First-principles data

1. Hf$_{3}$Sn (Pm$\bar{3}$n), at the lattice parameters of Ta$_{3}$Sn: SG4 DOS within ~0.2 eV of E$_{F}$ 1.055 states/eV per atom
2. MoO$_{6}$W, 2D sheet: GGA-PBEsol m$_{e}$* 0.47 m_e
3. beta-O$_{2}$Pb, +1% equibiaxial strain in (110): r²SCAN strain energy per atom 2.945 meV/atom, average in-plane normal stress (+ tensile, − compressive) 3.594 GPa
4. AlF$_{6}$La (Fm$\bar{3}$m), [110] axis strained by +2%, remaining dimensions unchanged: HSE theoretical lowest direct band-gap energy E$_{dir}$ 9.160 eV, strain energy per atom 2.836 meV/atom, σ$_{uniaxial}$ (tensile > 0) 2.531 GPa
5. C$_{2}$H$_{8}$AtN (C2/m): r2SCAN+D3(BJ) average volume per atom 11.7 Å³/atom
6. BaSrRhGe (R3m): optB88-vdW DOS within ~0.2 eV of E$_{F}$ 1.001 states/eV per atom
7. KO$_{6}$PbTa$_{2}$ (Fm$\bar{3}$m): GGA-PBEsol softest optical mode frequency at q = 0 (negative if unstable) 31.93 1/cm
8. AuCoO$_{2}$ (P6$_{3}$/mmc): HSE (remark: doubtful: two programs disagree under PBEsol) cell length c 12.07 angstrom, distance from gold to the closest atom in its first coordination shell 2.080 angstrom, distance from Au to its farthest first-shell neighbor 2.080 angstrom
9. C$_{10}$H$_{2}$F$_{2}$O$_{2}$S$_{2}$ (C2/c): HSE06+D3 m$_{e}$* 4.54 m_e
10. CaFeP$_{2}$Rh (I$\bar{4}$m2): GGA-PBEsol ΔE$_{f}$ -0.97 eV/atom
11. NiAs-type AlAs (P63/mmc), +2% uniaxial strain along [0001]: HSEsol+SOC average volume per atom 17.8 Å³/atom [experimental value: unstrained AlAs (F-43m): volume 22.67 Å³/atom (diffraction)]
12. Cu$_{4}$STe$_{5}$Zr$_{2}$ (Cm), +3% equibiaxial strain in (001): HSE lattice parameter a 20.66 angstrom, b-axis length 4.178 angstrom, cell length c 7.175 angstrom, mass density 6.007 g cm⁻³, mean nearest-neighbour (NN) spacing 2.563 angstrom, distance from sulfur to the closest atom in its first coordination shell 2.286 angstrom
13. Ge6Se5Te (C2/m), -3% uniaxial strain along [100]: r²SCAN strain energy per atom 4.643 meV/atom, σ$_{uniaxial}$ (tensile > 0) -1.983 GPa
14. WCo4Cu (F-43m): GGA-PBEsol ΔE$_{f}$ 0.07 eV/atom
15. Ag$_{2}$Au$_{4}$Y (I4/mmm), +1% equibiaxial strain in (001): GGA-PBEsol average volume per atom 18.9 Å³/atom
16. C15 Cr$_{2}$Nb (Fd$\bar{3}$m): r²SCAN average volume per atom 13.7 Å³/atom [experimental value: volume 14.13 Å³/atom (diffraction)]
17. Ag$_{2}$Cu$_{4}$MoTi (P$\bar{4}$m2): HSE ΔE$_{f}$ 0.40 eV/atom
18. 2H-CuO$_{2}$Y (P6$_{3}$/mmc), -1.2% equibiaxial strain in (10$\bar{1}$0): r²SCAN m$_{e}$* 0.75 m_e
19. HfS$_{4}$Sr$_{2}$ (Pbam): r²SCAN average volume per atom 25.0 Å³/atom
20. SnCd3Se4 (Fmmm): r²SCAN DOS within ~0.4 eV of E$_{F}$ 0.135 states/eV per atom
21. Y5Ge3 (P63/mcm): PET-OMat-S (machine-learned potential) average volume per atom 25.2 Å³/atom
22. Hf$_{3}$Se$_{8}$Zr (Pmmm): MACE-MPA-0 (machine-learned potential) (remark: doubtful: it relaxed to a cell whose proportions differ from the given one's by over 8%) softest optical mode frequency at q = 0 (negative if unstable) 10.84 1/cm
23. Br$_{2}$ClCs$_{2}$IPt (Pm): r²SCAN theoretical lowest direct band-gap energy E$_{dir}$ 1.875 eV
24. NV$_{2}$ (P4$_{2}$/mnm): PET-MAD-S 1.6 (machine-learned potential) average volume per atom 10.5 Å³/atom